Simulation summary

Calculations on the (101) surface of Ge [P43212] with r²SCAN yield an IP of 5.13 eV. In the lab, Ge (Fd-3m) shows an ionisation energy of 4.8 eV (photoelectric threshold).
With r²SCAN, we obtain for a (201̄)-oriented surface of monoclinic Ga₂InTe₃ [No. 12] an IP of 5.27 eV.
Calculations on a (0001)-oriented surface of rhombohedral GeI₂Y₂ [No. 166] with r2SCAN+D4 yield an IP of 4.74 eV.
Calculations on the (110) surface of Zr3WN6 [Cmc21] with r²SCAN yield an IP of 5.43 eV.
With r2SCAN+rVV10, we obtain for a (010)-oriented surface of orthorhombic Bi₆Ca₄O₁₃ [No. 38] an IP of 4.93 eV.
Calculations on a (010)-oriented surface of monoclinic HMn₃O₆ [No. 8] with r²SCAN yield an IP of 5.54 eV.
With r²SCAN, we obtain for the (10-10) surface of 2H-CuAlO2 [P63/mmc] an IP of 4.81 eV.
Calculations on the (0001) surface of KCaBiCl6 [P-31c] with r²SCAN yield an IP of 6.48 eV.
With r²SCAN, we obtain for a (010)-oriented surface of monoclinic Ba₂MgO₃ [No. 15] an IP of 2.93 eV.
Calculations on a (110)-oriented surface of chalcopyrite silver gallium telluride with r2SCAN+rVV10 yield an IP of 5.39 eV.
Calculations on a (210)-oriented surface of cubic thallium borohydride (TlBH₄) [No. 216] with r²SCAN yield an IP of 6.49 eV.
Calculations on a (110)-oriented surface of cubic STO with r2SCAN+rVV10 yield an IP of 6.38 eV. When SrTiO3 (cubic perovskite, Pm-3m) is measured, the ionisation energy is 7.5 eV ((001) face, photoelectron spectroscopy).
Calculations on a (010)-oriented surface of orthorhombic CdMg₂S₄Zn [No. 31] with r²SCAN yield an IP of 6.70 eV.
Calculations on a (201̄)-oriented surface of monoclinic CaCoN₂Sr [No. 12] with r²SCAN yield an IP of 1.41 eV.
With r²SCAN, we obtain for a (100)-oriented surface of spinel hafnium(IV) nitride an IP of 4.69 eV.
Calculations on a (100)-oriented surface of magnesium aluminum oxide spinel with r²SCAN yield an IP of 6.53 eV.